Computed values

According to GGA-PBEsol, L1₁-ordered PtCu has a volume per atom of 13 A^3/atom.
According to r²SCAN, Y2RePt3Si4 (space group P-4m2) has a volume per atom of 17 A^3/atom.
According to r²SCAN, gold (Au) (-1.2% uniaxial deformation along [110]) has a volume per atom of 18 A^3/atom. Experiment gives unstrained Au (Fm-3m) a volume of 16.96 Å³/atom (diffraction).
At the MACE-MPA-0 (machine-learned potential) level, tetragonal CrCuAl (space group I4mm) (remark: not the ground state; doubtful: it relaxed to a cell whose proportions differ from the given one's by over 8%) shows a volume per atom of 13 A^3/atom.
At the HSE level, ilmenite nickel(II) titanate (space group R-3) shows a volume per atom of 10 A^3/atom. Experiment gives it a volume of 10.11 Å³/atom (diffraction).
According to GGA-PBEsol, In4Ga3AlAs8 (space group P-4m2) (+1.5% uniaxial strain along [110]) has a volume per atom of 26 A^3/atom.
According to GGA-PBEsol, tetragonal Pb4HgTe5 (space group I4/mmm) has a volume per atom of 32 A^3/atom.
At the GGA-PBEsol level, hexagonal CaZnGe (space group P6_3/mmc) shows a volume per atom of 21 A^3/atom.
At the r²SCAN level, zinc-blende beryllium sulphide ((111)-plane biaxial strain: -0.75%) shows a volume per atom of 14 A^3/atom.
At the HSE level, rhombohedral MgLa2ZrO6 (space group R-3) shows a volume per atom of 13 A^3/atom.
At the HSE level, Au3Cu2 (space group R-3m) shows a volume per atom of 16 A^3/atom.
At the r²SCAN level, cubic CaFe3O4 (space group Pm-3m) (parallel spins) shows a volume per atom of 11 A^3/atom.
According to HSE, orthorhombic PbCd4Se5 (space group Imm2) (-4.5% uniaxial deformation along [001]) has a volume per atom of 31 A^3/atom.
According to r²SCAN, In2Al4PSb5 (space group Cm) (-3.6% biaxial strain in the (001) plane) has a volume per atom of 28 A^3/atom.
According to MACE-MPA-0 (machine-learned potential), orthorhombic La2Ag2AlInGa4 (space group Pmm2) has a volume per atom of 22 A^3/atom.
At the r²SCAN level, tetragonal SnZrO3 (space group P4mm) (-1% uniaxial deformation along [110]) shows a volume per atom of 14 A^3/atom.
At the PET-OMAD-S (machine-learned potential) level, monoclinic Pt2Ge2TeSe (space group P2_1) (+2% uniaxial deformation along [010]) shows a volume per atom of 20 A^3/atom.
According to rev-vdW-DF2, rhombohedral tin(IV) selenide (SnSe2) (space group R3m) (under 0.5 GPa) has a volume per atom of 25 A^3/atom. Experimentally, SnSe2 (P-3m1) at ambient pressure has a volume of 25.64 Å³/atom (diffraction).
According to rVV10, C2H8IN (space group C2/m) has a volume per atom of 11 A^3/atom.
At the GGA-PBEsol level, orthorhombic NiCuAl (space group Imma) (under 3 GPa) shows a volume per atom of 12 A^3/atom.
According to GGA-PBEsol, orthorhombic HMnOBr (space group Cmc2_1) has a volume per atom of 14 A^3/atom.
According to r²SCAN+rVV10, Zr3ReAl3Si2 (space group P-62m) has a volume per atom of 17 A^3/atom.
At the EAM (force field) level, AuPd4 (space group R-3m) shows a volume per atom of 15 A^3/atom.
According to MACE-MPA-0 (machine-learned potential), tetragonal RuPtPdSi3 (space group P4mm) (remark: doubtful: it relaxed to a cell whose proportions differ from the given one's by over 8%) has a volume per atom of 14 A^3/atom.
At the rev-vdW-DF2 level, monoclinic bismuth monosulfide (BiS) (space group C2/m) (under 3 GPa) shows a volume per atom of 24 A^3/atom.
At the SG4 level, orthorhombic K2BaIrO5 (space group Immm) ((001)-plane biaxial strain: +1%) shows a volume per atom of 16 A^3/atom.
According to r²SCAN, Ta3NbMo2 (space group I4/mmm) (+0.5% biaxial strain in the (001) plane) has a volume per atom of 17 A^3/atom.
At the MACE-MPA-0 (machine-learned potential) level, Co2Mn3 (space group C2/m) (remark: not the ground state) shows a volume per atom of 11 A^3/atom.
According to CHGNet 0.3.0+D3(BJ) (machine-learned potential), chalcostibite copper antimony disulfide (space group Pnma) (-1.2% uniaxial deformation along [010]) (remark: doubtful: it relaxed to a cell whose proportions differ from the given one's by over 8%) has a volume per atom of 20 A^3/atom. In the lab, unstrained CuSbS2 (Pnma) shows a volume of 20.69 Å³/atom (diffraction).
According to PET-OMAD-S (machine-learned potential), YAsTe (space group Pnma) has a volume per atom of 24 A^3/atom.
At the r²SCAN level, trigonal Zn6S2SeTe3 (space group P3m1) shows a volume per atom of 24 A^3/atom.
At the r²SCAN+D3(BJ) level, triclinic C10H10Cl2HgN6O2 (space group P-1) (under 3 GPa) shows a volume per atom of 10 A^3/atom. In the lab, C10H10Cl2HgN6O2 (P-1) at ambient pressure shows a volume of 11.54 Å³/atom (298 K, diffraction).